Calculated properties

compound	space group	functional	remark	result	lab value
BiBa₂SbO₆	R-3, No. 148	PBEsol+D3(BJ)	-	average volume per atom 16 Å3/atom	volume = 15.66 Å³/atom (diffraction)
ZnRuZr	P-62m, No. 189	PBEsol	without LO-TO splitting	top zone-centre optical mode 229 1/cm	-